[PBE+D3(BJ)] NbFeAs2Cl2 in P-6m2, No. 187, (0001) plane strained biaxially by +1%: net moment = 0.06 μB per atom
[DFT (PBE)] antifluorite cuprous telluride: volume = 19.6 Å³ per atom
[DFT (r2SCAN)] MgSrSe2 in P4/mmm, No. 123: volume = 26.4 Å³ per atom
[GFN1-xTB (tight binding)] indium(III) phosphide, uniaxially strained by +0.8% along [001] (remark: without LO-TO splitting): top optical phonon = 332 cm⁻¹ [measured: unstrained InP (zinc blende, F-43m): highest zone-centre phonon = 305 cm⁻¹ (single crystal, 300 K, Raman scattering)]
[DFT (r2SCAN)] TiSiC2 in P3m1, No. 156, (0001) plane strained biaxially by +2%: energy relative to the unstrained cell = 8.925 meV/atom, mean in-plane stress, positive in tension = 6.308 GPa
[MACE-MPA-0 (machine-learned potential)] ordered Sn0.5Ge0.5 in P6_3mc, No. 186: volume = 28.6 Å³ per atom
[PET-OMat-S (machine-learned potential)] Ru9Nb2Ta in P-3m1, No. 164, (10-10) plane strained biaxially by -1.6%: volume = 14.5 Å³ per atom
[PET-OMAD-S+D3(BJ) (machine-learned potential)] AlPS2Te2 in C2, No. 5: volume = 26.2 Å³ per atom